Computed values

Zr3C2Te in P63/mmc was studied in r²SCAN, where its cell volume per atom equals 16.4 A^3/atom.

Within r2SCAN+D4, trigonal AlSbTeO6 in P312 is found to have a cell volume per atom of 11.4 A^3/atom.

Within r2SCAN+U+rVV10, monoclinic La2CoHfO6 (lanthanum cobalt hafnium oxide) in P2_1/c is found to have a cell volume per atom of 13.1 A^3/atom.

Ag16BiAl7B8Se32 in P-4 was studied in HSEsol, where its cell volume per atom equals 21.6 A^3/atom.

Within r²SCAN, trigonal Li3Ag9Te2 (lithium silver telluride) in P-3 is found to have a cell volume per atom of 20.9 A^3/atom.

triclinic CdTi4(AsO4)6 in P-1 was studied in r²SCAN, where its cell volume per atom equals 13.7 A^3/atom.

monoclinic Rb2BaCa2HfO6 in C2/m was studied in HSEsol, where its cell volume per atom equals 15.7 A^3/atom.

Within r²SCAN, rhombohedral KCr4S8 (potassium chromium sulfide) in R-3m is found to have a cell volume per atom of 23.3 A^3/atom.

Within r²SCAN, Zr2AuC in P63/mmc is found to have a cell volume per atom of 17.0 A^3/atom.

Within PBEsol, triclinic Bi2Zr6O15 (bismuth zirconium oxide) in P-1 is found to have a cell volume per atom of 12.8 A^3/atom.

Within r2SCAN+D4, trigonal Sb3AsTe2 in P-3m1 is found to have a cell volume per atom of 30.3 A^3/atom.

Within r2SCAN+rVV10, orthorhombic AgAuSc2O4 (silver gold scandium oxide) in Pbcm is found to have a cell volume per atom of 13.6 A^3/atom.

Within r²SCAN, hexagonal TiSi5N8 in P-6 is found to have a cell volume per atom of 10.7 A^3/atom.

Within r2SCAN+rVV10, rhombohedral Sr3Te2Br2 in R-3m is found to have a cell volume per atom of 35.8 A^3/atom.

Within r²SCAN, cubic Laves phase TaCr2 is found to have a cell volume per atom of 13.7 A^3/atom. When TaCr2 (P63/mmc) is measured, the volume is 14.11 Å³/atom (diffraction).

RhZr7Sn15WO48 in P1 was studied in r²SCAN, where its cell volume per atom equals 12.3 A^3/atom.